Calculated properties

| Crystal | Symmetry | Case | Theory | Remark | Volume [Å³ per atom] | experiment |
|---|---|---|---|---|---|---|
| Mg6CuAg | No. 139 | - | BLYP | - | 20.5 | - |
| Hf5Ni | No. 123 | - | DFT-r2SCAN | - | 20.1 | - |
| Ba2RuRhPb2 | P-4m2 | - | DFT-r2SCAN | - | 29.9 | - |
| CaMgIn | No. 129 | P = 4 GPa | MS-PBEl | - | 26.1 | - |
| Pd3Sn | No. 59 | - | PET-MAD-S 1.6 (machine-learned potential) | - | 16.1 | Pd3Sn (Pm-3m): volume 15.61 Å³/atom (diffraction) |
| ordered Ca2NCl0.5I0.5 | No. 166 | biaxially strained by +2.4% in the (11-20) plane | DFT-PBEsol | - | 21.0 | - |
| β-Nb2C | P-31m | - | PET-OMAD-S (machine-learned potential) | - | 13.8 | - |
| VTe2 | P63mc | - | DFT (LDA) | doubtful | 23.1 | VTe2 (C2/m): volume 24.47 Å³/atom (diffraction) |